First-principles data

magnesium antimonide [P-3m1, No. 164] by GGA-PBE -> volume 26.6 Å³/atom [expt.: volume = 26.18 Å³/atom (diffraction)]
delta-molybdenum mononitride [P6$_3$mc, No. 186], +1.5% equibiaxial strain in (0001) by r²SCAN -> lattice constant a 5.835 Å, lattice constant c 5.589 Å, density 8.863 g/cm³, mean distance to the nearest neighbour 2.150 Å, shortest distance from Mo to its first shell of neighbours 2.138 Å, longest distance from Mo to its first shell of neighbours 2.235 Å [expt.: unstrained MoN (hexagonal): density = 9.18 g/cm³ (theoretical (full) density); unstrained MoN (hexagonal, P63mc): a = 5.725, c = 5.608 Å (superstructure cell with doubled axes)]
Hf2TaNbN4 [P3m1], P3m1 order with 10% unlike pairs by PET-MAD-S 1.6 (machine-learned potential) -> elastic Debye temperature 553.4 K
ordered TaW$_{1.5}$Mo$_{0.5}$C$_3$ [Cm, No. 8] by PET-OMat-S (machine-learned potential) -> volume 10.8 Å³/atom
In$_3$Al$_4$P$_3$As$_4$ [R3m, No. 160] by PET-OMat-S (machine-learned potential) -> shear modulus (Hill average) 34.39 GPa, Young's modulus (Hill average) 87.25 GPa, elastic constant C11 113.9 GPa, elastic constant C12 40.18 GPa, elastic constant C13 32.82 GPa, elastic constant C33 126.5 GPa
dicalcium silicate [P6$_3$mc, No. 186] by GGA-PBE (remark: doubtful: it includes the strain energy of another functional's geometry) -> energy relative to the Pnma structure 228.6 meV/atom
Pt$_3$PdGeSi$_3$ [Pm, No. 6], -1.5% equibiaxial strain in (100) by GGA-PBEsol -> density of states within about 0.2 eV of the Fermi level 0.238 states/eV per atom, energy relative to the unstrained cell 5.545 meV/atom, mean in-plane stress, positive in tension -4.029 GPa
Mo$_2$Re [Fmmm, No. 69] by GGA-PBEsol -> volume 15.1 Å³/atom
aluminum by GGA-PBEsol -> bulk modulus 84 GPa [expt.: bulk modulus = 75 GPa (adiabatic)]
ZrNbN$_2$ [P4/mmm, No. 123], +2.4% equibiaxial strain in (001) by GGA-PBE -> lattice constant a 3.264 Å, lattice constant c 4.459 Å, density 7.417 g/cm³, mean distance to the nearest neighbour 2.230 Å, shortest distance from N to its first shell of neighbours 2.230 Å, longest distance from N to its first shell of neighbours 2.308 Å
tetragonal tungsten trioxide [P4/nmm, No. 129] by GGA-PBEsol -> shear modulus (Hill average) 100.1 GPa, Young's modulus (Hill average) 255.0 GPa, energy relative to the P4/ncc structure 1.35 meV/atom, Poisson's ratio (Hill average) 0.273, longitudinal speed of sound in a polycrystal 6.818 km/s
PTaO4 [Cmmm] by GGA-PBEsol -> volume 9.4 Å³/atom